crystal; symmetry; system; method; remark; result; observed
SrPbZrSnO₆; #82; -; PBEsol; -; volume 13.6 Å³/atom; -
Pr2MgSnO6; P4/mmm; at 10 GPa; PET-OMat-S (machine-learned potential); -; volume 12.2 Å³/atom; -
Zn₂TeS; #115; -; PBEsol; doubtful: it includes the strain energy of another functional's geometry; formation energy -0.54 eV/atom; -
Cd2PF; R-3m; at 5 GPa; PET-OMat-S (machine-learned potential); -; volume 16.1 Å³/atom; -
BiVO₄; #65; -; r2SCAN; -; formation energy -1.76 eV/atom; -
Cd₂ZnS₂Se; #44; (010) biaxial strain, ε = -2.4%; PBEsol; -; volume 23.2 Å³/atom; -
cristobalite-type BAsO₄; #82; (001) biaxial strain, ε = +3%; PBE+D3(BJ); -; volume 11.9 Å³/atom; unstrained BAsO4 (I-4): volume = 11.26 Å³/atom (diffraction)
InGa₂P₃; #119; (110) biaxial strain, ε = +2.25%; PBEsol; -; volume 22.2 Å³/atom; -